With r²SCAN, we obtain for the calcium indium nitride CaIn2N2 (space group R-3m) a net spin moment of 0.0 Bohr magnetons per atom.
Calculations on SnSi2Te6 (space group C2/c) (temperature: 300, bands: hse06, carriers: holes, doping: 19) with phonons at Γ and the response to a field (r2SCAN+rVV10) yield an AMSET input static dielectric constant ε0 of 12.7 and an effective phonon energy for polar optical scattering of 13 meV.
With G0W0@r2SCAN, we obtain for HfGeTe3 (space group Pnma) an onset of fast impact ionization (II) by conduction electrons in one-shot GW of 3.73 eV, a calculated Eg (G0W0, as used in the ionization rates) of 0.59 eV, a G0W0 onset of fast hole-initiated impact ionisation of 3.1 eV and a G_0W_0 lifetime τe at E − E_CBM = 15 eV of 0.46 fs.
Calculations on MgSiAsP (space group Cc) (temperature: 300) with r²SCAN yield a κL along the highest-κ direction at 300 K (r2SCAN, BTE) of 21.45 W/(m·K), an isotopically pure average lattice thermal conductivity at 300 K (r2SCAN, BTE) of 19.14 W/(m·K), a Γ_4ph/Γ_total of heat-carrying phonons at 300 K (r2SCAN, BTE) of 6.3 %, a κ-weighted median phonon MFP (r2SCAN, BTE, 300 K) of 229.4 nm, an a-axis lattice thermal conductivity at 300 K (r2SCAN, phonon BTE) of 18.39 W/(m·K) and a lattice thermal conductivity along the b axis at 300 K (BTE, r2SCAN) of 17.92 W/(m·K).
With r2SCAN+rVV10, we obtain for hafnium lead carbide MAX phase a crystal density of 13.48 g cm⁻³, a decomposition energy (negative if stable) of -39 meV/atom, a cohesive energy of 6.80 eV per atom and an electronic density of states at the Fermi level N(EF) of 0.37 per eV per atom.
Calculations on the (111) surface plane of titanium gallium carbide Ti3Ga3C (space group Fd-3m) with r²SCAN yield an E_surf of 1.4 J/m2.
Calculations on defect chalcopyrite cadmium thiogallate (space group I-4) with r²SCAN yield a mean atomic volume of 23 Å^3/atom. Measurements on it find a volume of 22.37 Å³/atom (diffraction).
With r²SCAN, we obtain for the cerium platinum boride Ce2Pt8B (space group Amm2) (remark: the magnetic order is undecided) a net spin moment of 0.1 Bohr magnetons per atom.
With r²SCAN, we obtain for the hafnium copper germanide Hf3Cu4Ge2 (space group P-62m) a crystal density of 11.24 g cm⁻³, a decomposition energy (negative if stable) of -27 meV/atom, a cohesive energy of 5.21 eV per atom and an electronic density of states at the Fermi level N(EF) of 0.33 per eV per atom.
Calculations on the Lu-Mn compound Lu6Mn23 (space group Fm-3m) with r²SCAN yield a crystal density of 7.80 g cm⁻³, a decomposition energy (negative if stable) of -38 meV/atom, a cohesive energy of 3.57 eV per atom and an electronic density of states at the Fermi level N(EF) of 0.47 per eV per atom.
With Boltzmann equation in the hybrid HSE06, with Li's mass set to 39.1, we obtain for lithium hafnate (Li2HfO3) (space group Cmmm) (temperature: 300, mass of: Li, mass: 39.1) an orientationally averaged κph at T = 300 K from the BTE with HSE06 force constants and an artificial mass for one element of 7.23 W/(m·K), a maximum directional κ_lat at T = 300 K from the phonon BTE with HSE06 force constants and an artificial mass for one element of 9.27 W/(m·K), a HSE06 Boltzmann-transport lattice thermal conductivity κl along the poorest-conducting direction at 300 K after mass substitution on one element of 3.93 W/(m·K), a κL,max/κL,min at 300 K (HSE06 phonon BTE, mass of one element altered) of 2.36, an average isotopically pure lattice thermal conductivity at 300 K (BTE, HSE06, atomic mass of one element changed) of 7.28 W/(m·K) and a mean frequency-normalised phonon broadening at 300 K from HSE06 Boltzmann transport with one element's atomic mass artificially changed of 4.72 %.
With r²SCAN, we obtain for TiCo4Al3 (space group I4/mmm) a G of 123 GPa and a modulus of elasticity of 299 GPa.